NdAuAl4Ge2 (R-3m): theory against experiment

### Lattice constant a
| source | value | notes |
|---|---|---|
| PBE | 4.249 Å | calculated |
| experiment | 4.226 Å | rhombohedral, triangular Nd layers, single crystal, hexagonal setting, X-ray diffraction |

### Net moment
| source | value | notes |
|---|---|---|
| PBE | 0.437 μB/atom | calculated |
| experiment | 0.1762 μB | saturation moment per atom, single crystal, in a saturating field, along c, 1.8 K, magnetisation at 7 T |

### Band gap
| source | value | notes |
|---|---|---|
| PBE | 0.00 eV | calculated |
| experiment | 0 eV | metallic, no gap |

### Lattice constant c
| source | value | notes |
|---|---|---|
| PBE | 31.98 Å | calculated |
| experiment | 31.359 Å | rhombohedral, triangular Nd layers, single crystal, hexagonal setting, X-ray diffraction |